Simulation summary

Task: estimate the optB86b-vdW result for Ga₂S₂Te (I4₁md).
Answer: calculated smallest direct gap 2.183 eV

Q: What does PBE give for LiBiO₃ (R3̄c)?
A: The min. optical phonon freq. at Γ (imag. as negative) is -153.9 cm-1.

Q: What does HSE06@PBE give for high-temperature tetragonal NbPO₅ ((001) biaxial strain, ε∥ = -3%, ε⊥ = 0)?
A: The calculated smallest direct gap is 5.736 eV.

Task: estimate the r²SCAN result for Ti₂Ag (I4/mmm) (+1% (001) biaxial strain).
Answer: volume per atom 17 Å³ per atom

Task: estimate the PBE result for Ga₂AlP₃ (P3m1) (+1% (112̄0) biaxial strain).
Answer: volume per atom 21 Å³ per atom

Q: What does Stillinger-Weber (force field) give for Hg₂CdSeTe₂ (Imm2)?
A: The min. optical phonon freq. at Γ (imag. as negative) is 47.29 cm-1.

Q: What does PBE give for Ru₂Ir₂Cu₃Al₇ (P4mm) ((100) biaxial strain, ε∥ = +2.4%, ε⊥ = 0) (remark: doubtful)?
A: The strain energy Es is 16.38 meV per atom.

Task: estimate the LDA result for NbPtTe₄ (P2/m).
Answer: mean density of states in a window of roughly ±0.2 eV centred on EF 0.667 states/eV per atom

Task: estimate the PBEsol result for Mg10ZnAs (Amm2).
Answer: volume per atom 21 Å³ per atom

Task: estimate the PBE result for CoNiSi₂ (Pmn2₁).
Answer: unit-cell edge length a 3.159 Å, b 5.222 Å, unit-cell parameter c 5.802 Å, ρ 6.030 g/cm^3 and mean nearest-neighbor separation 2.279 Å

Q: What does rev-vdW-DF2 give for Mg₂AgZn (Fm3̄m)?
A: The calculated electronic band gap is 0.0 eV.

Task: estimate the PBEsol result for MnFeCo₃Ni₃ (R3̄m).
Answer: volume per atom 11 Å³ per atom

Task: estimate the MACE-MPA-0 (machine-learned potential) result for ScZnAlO₄ (R3m).
Answer: min. optical phonon freq. at Γ (imag. as negative) 86.60 cm-1

Task: estimate the PET-OMAD-S (machine-learned potential) result for Ba2LaCu3O7 (Pmmm).
Answer: volume per atom 14 Å³ per atom

Task: estimate the HSE06@PBE result for CaSnO₂ (P4mm).
Answer: calculated smallest direct gap 2.446 eV

Task: estimate the PBEsol result for Ga₂PAs (P3m1).
Answer: formation energy per atom -0.3 eV per atom

In the lab, Al2S3 (P61) shows a band gap of 4.1 eV.
Q: What does PBEsol give for Al₂S₃ (Cc)?
A: The calculated smallest direct gap is 2.871 eV.

Q: What does PBEsol give for CdZn₂O₃ (Imm2) (-1.5% (001) biaxial strain)?
A: The volume per atom is 13 Å³ per atom.

Q: What does r²SCAN give for B2 TiRh?
A: The mean density of states in a window of roughly ±0.2 eV centred on EF is 1.365 states/eV per atom and the Fermi velocity averaged over the Fermi surface is 3.600 10⁵ m/s.

Task: estimate the PBE+rVV10L result for a two-dimensional (2D) nanosheet of MoTe₂.
Answer: work function Φ 4.5 eV

In the lab, unstrained ScAlO3 (Pnma) shows a volume of 9.30 Å³/atom (283 K, diffraction).
Task: estimate the rigid-ion Morse (force field) result for ScAlO₃ (R32) (+0.75% (112̄0) biaxial strain).
Answer: volume per atom 10 Å³ per atom

Q: What does PET-MAD-S 1.6 (machine-learned potential) give for ZrAuPb2 (P4/nmm)?
A: The volume per atom is 24 Å³ per atom.

Task: estimate the PBEsol result for NbNi9Al2 (P4/mmm) (-0.75% uniaxial strain along [100]) (remark: doubtful).
Answer: mean density of states in a window of roughly ±0.4 eV centred on EF 0.498 states/eV per atom

Task: estimate the PBE result for MgZn₂O₃ (P3m1).
Answer: formation energy per atom -1.9 eV per atom

Q: What does r2SCAN+D3(BJ)-ATM give for ZrSn₃S₈ (R3̄m)?
A: The volume per atom is 23 Å³ per atom.

Task: estimate the LDA result for Hg3SnSe2Te2 (Pmmm).
Answer: mean density of states in a window of roughly ±0.2 eV centred on EF 0.325 states/eV per atom

Q: What does PET-OMAD-S (machine-learned potential) give for ZnSiN₂ (P6̄m2)?
A: The volume per atom is 10 Å³ per atom.

As measured, unstrained BaTiO3 (tetragonal, P4mm) has a band gap of 3.2 eV.
Q: What does B3LYP give for tetragonal BaTiO3 (P4mm) (-3% biaxial strain in the (100) plane)?
A: The calculated electronic band gap is 3.5 eV.

Q: What does PW91+SOC give for rock-salt RbBr (Fm-3m) (at 1 GPa)?
A: The conduction-band effective mass is 0.37 m_e.

Task: estimate the PBE result for Fe₇Zn₅C₃ (Pmma).
Answer: volume per atom 11 Å³ per atom

Task: estimate the PBE+D2 result for In₄Ga₃AlN₈ (P4̄).
Answer: calculated electronic band gap 0.5 eV

Task: estimate the PBE result for PF₄Cl (P4/nmm).
Answer: formation energy per atom -1.9 eV per atom